w-Al<sub>0.67</sub>Sc<sub>0.33</sub>N(0001) capacitor (Al(111) electrodes, shorted, V = 0), 8 cation planes thick, ordered alloy with zigzag chains of the rarer cation, fcc Al strained to fit the film, abrupt single-domain model, with 1 N added for each outermost cation at its top interface, polarized toward the top interface by LDA on r²SCAN+rVV10 geometries (remark: not checked against measurements; an electrode reconstructed; a band edge is near the Fermi level in r2SCAN+rVV10, so carriers may spill into the film; an electrode reconstructed in the reference capacitor) → change in the top electron barrier on going from the stoichiometric to the off-stoichiometric interface -0.96 eV
Ruddlesden-Popper Ca<sub>3</sub>Ti<sub>2</sub>O<sub>7</sub> by DD-PBE0 on r²SCAN+rVV10 geometries → calculated energy band gap 4.23 eV; vs experiment: band gap = 3.94 eV (single crystal, 300 K, optical absorption)
4H-silicon carbide, Fe<sub>Si</sub> center, 4H polytype, hexagonal (h) Si site, charge +1, 1 unpaired electron, no free-carrier scattering, 1e20 defects/cm³, 300 K, relaxation-time approximation by r²SCAN + T-matrix and Boltzmann transport (remark: this method missed its lab check on dopants that give free carriers; the defect's scattering is probably a little low; leaves out scattering by the defect's spin or reorientation) → frequency below which phonons carry 50% of the heat 3.3 THz, phonon mean free path at 50% cumulative thermal conductivity 1300 nm
a-InGaZnO (In:Ga:Zn = 1:1:2), Ga atom (neighbours O at 1.83, 1.84 and 1.97 Å; H at 1.61 Å; nearest metal Zn at 2.93 Å; 1.61 Å from the defect) at an O vacancy holding one H (charge 0; as H on metal; the missing O was bonded to 1 In, 1 Ga and 2 Zn; nearest metals Ga at 1.8 Å, Zn at 2.3 Å, In at 2.5 Å, Zn at 2.5 Å and Ga at 3.4 Å) by LAK on r²SCAN geometries (remark: not checked against measurements; a learned potential made the glass; the isotropic part lacks core polarization; this form is never the stable one in HSE06) → A<sub>iso</sub>(⁶⁹Ga) 360 MHz, principal hyperfine parameter A<sub>ii</sub>(⁶⁹Ga), smallest by absolute value 342 MHz, principal ⁶⁹Ga HFCC (middle in magnitude) 343 MHz, principal ⁶⁹Ga HFCC (largest in magnitude) 394 MHz
an O vacancy near the interface of amorphous Al2O3 on amorphous InGaZnO4, 2.0 Å into the amorphous Al2O3 from interface 1 by HSE06 (remark: one site in one model; shallow levels aren't counted; a lower structure may be missing) → only stable charge state within the gap of amorphous InGaZnO<sub>4</sub> 2 e
Si(100)-2×1:H, with a single H on every dimer atom, reaction Si-H* + SiHCl3 → Si-Cl* + SiH2Cl2, 1.18 nm² cell by r²SCAN+rVV10 (remark: this method missed its lab check on barriers) → energy barrier with respect to the adsorbed state 1.57 eV, apparent barrier (transition state vs. separated reactants) 1.27 eV
amorphous Si<sub>3</sub>N<sub>4</sub> with surface densities of 4.3 NH<sub>2</sub> and 4.3 NH per nm², RuO4 adsorbed on a full inhibitor layer of HCOOH (bound by HCOOH + NH2* → CHO2* + NH3; 4.3 per nm²), less one molecule per cell,, 1.16 nm² cell by rev-vdW-DF2//r²SCAN+rVV10 (remark: not checked against measurements; one patch of a glass that a learned potential made; the slab has a lower form) → molecular E<sub>ads</sub>, negative for exothermic adsorption -0.52 eV
the gas-phase dissociative ionization e⁻ + Te(NH2)2 → Te(NH2)⁺ + NH2 + 2 e⁻ by B2GP-PLYP-D3(BJ)//ωB97X-D3(BJ) (remark: not checked against measurements; a ground state's spin is unsure) → thermochemical onset at 0 K 10.34 eV
a-InGaZnO (In:Ga:Zn = 2:1:3), In atom (neighbours O at 2.11, 2.13, 2.16 and 2.18 Å; nearest metal Zn at 3.03 Å; 5.76 Å from the defect) at an O vacancy (charge +1; the missing O was bonded to 2 In, 1 Ga and 1 Zn; nearest metals In at 2.4 Å, In at 2.4 Å, Zn at 2.5 Å, Ga at 2.7 Å and Ga at 3.2 Å) by HSE06 on r²SCAN geometries (remark: a learned potential made the glass; it may ionize in a larger cell; this form is never the stable one in HSE06) → integrated s spin density within the atom's PAW sphere 0.066 electrons, p-projected spin density integrated over the atomic PAW sphere 0.044 electrons, n<sub>d</sub>↑ − n<sub>d</sub>↓ in the atom's PAW sphere 0.012 electrons
SiHCH3 adsorbed on Co(0001) by RPBE//rev-vdW-DF2 (remark: the same calculation in rev-vdW-DF2 missed its lab check) → ΔE<sub>f</sub> (vs. CH<sub>4</sub>(g), SiH<sub>4</sub>(g), H<sub>2</sub>(g)) -0.48 eV
Si–N bond cleavage in the silicon nitride cluster model Si(OH)<sub>3</sub>-NH<sub>2</sub> by HF with HCl in aqueous solution, 3 further explicit waters, etchant at 1 mol/L, its parts already together, associative path by ωB97M-V/SMD//B3LYP-D4 (remark: this method missed its lab check; ωB97M-V's Si-N barriers are far below those from measured etch rates) → gas-phase electronic term ΔE‡_gas of the Gibbs energy of activation at 25 °C -3.0 kJ/mol, continuum solvation component of the Gibbs free energy barrier at 25 °C 31.6 kJ/mol, zero-point vibrational energy (ZPVE) contribution to the Gibbs energy of activation at 25 °C -9.3 kJ/mol, thermal enthalpy contribution to the Gibbs free energy of activation at 25 °C 0.5 kJ/mol, activation entropy term −TΔS‡ at 25 °C -1.2 kJ/mol
aqueous conversion of [AsO(OH)3] (tetrahedral, singlet) to [As(OH)5] (trigonal bipyramidal, singlet), balanced by liquid water by r²SCAN-D4/SMD//B3LYP-D4 with no outer waters (remark: not checked against measurements) → standard-state Gibbs free energy change (25 °C) 11.0 kJ/mol
gas-phase reaction ZnMe(NHtBu) → ZnMe(NH2) + Me2C=CH2 by ωB97M(2)//PBE0-D3(BJ) (remark: not checked against measurements) → enthalpy of activation at 298 K (one step) 272.9 kJ/mol
diamond (carbon), Ni<sub>C</sub> center, in its lowest form at each charge by HSE06 (remark: the spin is unsure; a doubtful electronic state) → formation energy relative to the unstrained crystal at -1.5% hydrostatic volume strain, defect charge 0 359 meV, formation energy relative to the unstrained crystal at +1.5% hydrostatic volume strain, defect charge 0 -351 meV, ΔE<sub>f</sub> at -2% biaxial strain in the (001) plane, lowest-energy defect orientation, q = 0 744 meV, ΔE<sub>f</sub> at +2% biaxial strain in the (001) plane, lowest-energy defect orientation, q = 0 -1013 meV, E<sub>form</sub>(ε = -1%) − E<sub>form</sub>(ε = 0), uniaxial σ ∥ [110], q = 0, lowest-energy orientation 131 meV, E<sub>form</sub>(ε = +1%) − E<sub>form</sub>(ε = 0), uniaxial σ ∥ [110], q = 0, lowest-energy orientation -254 meV
Al<sub>2</sub>SbAs [P-4m2], Mg<sub>i</sub> center, an ordered alloy by DD-RSH-CAM → distance between Mg and its nearest neighbor Al in the +2 charge state 2.80 angstrom
a-InGaZnO (In:Ga:Zn = 1:3:2), Ga atom (neighbours O at 1.82, 1.84, 1.84 and 1.86 Å; nearest metal Zn at 2.99 Å; 4.49 Å from the defect) at an O vacancy (charge +1; the missing O was bonded to 2 Ga and 2 Zn; nearest metals Zn at 1.6 Å, Ga at 1.8 Å, Ga at 2.3 Å, Zn at 2.4 Å and Ga at 3.4 Å) by LAK on r²SCAN geometries (remark: a learned potential made the glass; this form is never the stable one in HSE06) → integrated s spin density within the atom's PAW sphere 0.002 electrons, p-projected spin density integrated over the atomic PAW sphere 0.003 electrons, n<sub>d</sub>↑ − n<sub>d</sub>↓ in the atom's PAW sphere 0.001 electrons
a-Al<sub>2</sub>O<sub>3</sub> with a surface OH coverage of 7.2 per nm², reaction O-[C4H12NSi]* + Mo(NMe2)4 → O-Mo(NMe2)3* + [C4H12NSi]NMe2 (Mo(NMe2)4 = tetrakis(dimethylamido)molybdenum) at a full inhibitor layer of bis(dimethylamino)dimethylsilane (bound by SiMe2(NMe2)2 + H* → SiC4H12N* + C2H7N; 1.8 per nm²), 1.11 nm² cell by rev-vdW-DF2//r²SCAN+rVV10 (remark: not checked against measurements; an unconfirmed saddle; its electronic state is in doubt; one patch of a glass that a learned potential made; the slab has a lower form) → apparent barrier (transition state vs. separated reactants) 2.18 eV, energy barrier with respect to the adsorbed state 2.74 eV
gaseous SiH3(OPh), name: (phenoxy)silane by CCSD(T)//ωB97X-D3(BJ) (remark: not checked against measurements; the ion is at best metastable) → adiabatic electron affinity (AEA) -0.75 eV, vertical detachment energy (VDE) of the anion 1.30 eV
the aqueous cleavage of the Ge-O bond of Ge(OH)F2-OGe(OH)3 (a cluster model of GeO2) by HF, 3 further explicit waters, etchant at 1 mol/L, associative path by r²SCAN-D4/SMD//B3LYP-D4 (remark: this method missed its lab check; the change with temperature is unreliable) → per-bond log10 TST rate (rate in s⁻¹) for 1 M etchant at T = 80 °C 7.0
a-InGaZnO (In:Ga:Zn = 3:1:1), Zn atom (bonded to 4 O; 3.85 Å from the defect) at interstitial H (charge -1; as H on metal; nearest metals In at 1.9 Å, In at 1.9 Å, Ga at 2.7 Å, Zn at 3.0 Å and Zn at 3.0 Å) by r²SCAN (remark: such values missed their lab check; a learned potential made the glass; usually not the lowest form at this charge; includes a lasting rearrangement of the glass; the sign means little, as η is near 1) → C_Q(⁶⁷Zn) 25.8 MHz, η (EFG) 0.95
a-InZnO (In:Zn = 1:3), O atom (neighbours Zn at 2.00 Å (which has 4 O), Zn at 2.01 Å (5 O), In at 2.17 Å (5 O), Zn at 2.20 Å (5 O)), defect-free, quenched sample 2, 1 eV broadening, energy scale calibrated to ZnO's measured peak by LAK with a full core hole on r²SCAN geometries (remark: not checked against measurements; a learned potential made the glass) → O K-edge XANES peak height (absolute cross section, peak 1 of 3) 0.89 Mb, O K-edge XANES peak height (absolute cross section, 2nd of 3 peaks) 0.88 Mb, peak absorption cross section σ<sub>peak</sub> at the oxygen K edge (3rd peak out of 3) 0.38 Mb
a-InZnO (In:Zn = 1:2), O atom (bonded to 1 In and 2 Zn; 1.58 Å from the defect) at interstitial H (charge +1; as a hydroxyl; nearest metals Zn at 2.4 Å, Zn at 2.6 Å, Zn at 2.6 Å, In at 2.7 Å and In at 2.8 Å) by r²SCAN (remark: such values missed their lab check; a learned potential made the glass) → ¹⁷O quadrupolar coupling constant C_Q -4.06 MHz, η (EFG) 0.74
monolayer of MoS2, one impact of a neutral 5 eV Cl atom, incident along the normal, on a line that passes 1.44 Å from S at the top and 1.89 Å from S at the top, slab at 0 K by r²SCAN molecular dynamics (remark: one trajectory, not a mean) → max. Cl depth relative to the highest host atom (positive below, negative above) -1.01 angstrom, projectile–Mo d<sub>min</sub> over the whole run 2.99 angstrom, projectile–S d<sub>min</sub> over the whole run 1.79 angstrom, peak recoil kinetic energy of any single S atom in the slab 0.87 eV, peak recoil kinetic energy of any single Mo atom in the slab 0.54 eV
CH2C(CH)OH adsorbed on Ru(10-15) by rev-vdW-DF2 (remark: this method missed its lab check) → ΔE<sub>f</sub> (vs. CH<sub>4</sub>(g), H<sub>2</sub>O(g), H<sub>2</sub>(g)) 2.23 eV
Ga,Ta-codoped polar orthorhombic Hf<sub>0.5</sub>Zr<sub>0.5</sub>O<sub>2</sub> (Pca2₁) with 3.12% Ga and 3.12% Ta on the cation sites, stress-free, one quasi-random Hf15Zr15GaTaO64 cell, uniform polarization reversal with oxygen crossing the cation planes, through Pbcm by r²SCAN (remark: not checked against measurements) → energy barrier to polarisation reversal, ΔE<sub>b</sub> 158.8 meV per formula unit, energy of the switched state relative to the initial state, with the dopant sites unchanged -0.6 meV per formula unit, spontaneous polarization P<sub>s</sub> (half the switched charge along c) 71.4 μC/cm2
the gas-phase oxidative addition MoCp2 + HI → MoHCp2I by ωB97M-V//ωB97X-D3(BJ) (remark: this method missed its lab check on transition metals' reaction enthalpies) → 298 K reaction enthalpy -178.9 kJ/mol, Gibbs free energy of reaction at 100 °C and 1 bar -114.4 kJ/mol, Gibbs free energy of reaction at 200 °C and 1 bar -97.4 kJ/mol, Gibbs free energy of reaction at 300 °C and 1 bar -80.4 kJ/mol, Gibbs free energy of reaction at 400 °C and 1 bar -63.5 kJ/mol
gaseous V(O)H3⁻, doublet, anion of: trihydridooxovanadium by ωB97X-D3(BJ) → Hirshfeld charge q(V) 0.09 e, Hirshfeld charge q(O) -0.44 e, lowest H Hirshfeld atomic charge -0.23 e, most positive hydrogen Hirshfeld atomic charge -0.20 e, spin population (Hirshfeld) of the vanadium atom 1.04, spin population (Hirshfeld) of the oxygen atom -0.06
Li<sub>2</sub>CdPb [F-43m], r2SCAN structure by PBEsol (remark: the lattice has imaginary phonons at 295 K in one or more functionals) → ρλ at constant λ 34.5 ×10⁻¹⁶ Ω m²
unsupported (101) nanosheet comprising 4 cationic layers of orthorhombic Pca21-HfO<sub>2</sub>, polar axis c, with 1 × (OH⁻ added on the positive face and H⁺ added on the negative face) per 36 Å² cell by one-shot HSE06 on r²SCAN+rVV10 orbitals and geometries (remark: not checked against measurements; sensitive to the arrangement of H; the k-mesh can miss a band edge) → ionization potential E<sub>vac</sub> − E<sub>VBM</sub> at the positively polarized surface 6.90 eV, ionization potential (IP) of the negative polar face 7.03 eV, P+ surface electron affinity 1.37 eV, electron affinity E<sub>vac</sub> − E<sub>C</sub> on the side with negative bound polarization charge 1.50 eV, calculated energy band gap (counting any surface states) 5.53 eV
hydrogen–tungsten neutral-atom pair in isolation, lowest electronic state found, relative to the separate atoms by scalar-relativistic MP2 (remark: not checked against measurements) → interaction energy at a separation of 0.3 Å 496.4 eV, interaction energy at a separation of 0.35 Å 340.6 eV, interaction energy at a separation of 0.4 Å 241.9 eV
Ti<sub>3</sub>AuH<sub>3</sub> [Pm-3n], r2SCAN structure by r²SCAN + Boltzmann transport with a constant mean free path (remark: this method missed its lab check) → apparent carrier conc. n<sub>Hall</sub> at 295 K (from magnitude of avg. R<sub>H</sub>) 1.72 ×10²² cm⁻³, Hall mobility at 295 K divided by the mean free path in nm 2.12 cm²/(V s)
monoclinic arsenic(III) telluride, C<sub>i</sub> center, with the pure elements as reservoirs by rev-vdW-DF2 with HSE06 band edges (remark: a lower state may be missing; not checked against measurements) → formation energy (E<sub>F</sub> = E<sub>g</sub>/2) 3.42 eV, most stable charge state with the Fermi level at midgap 2 e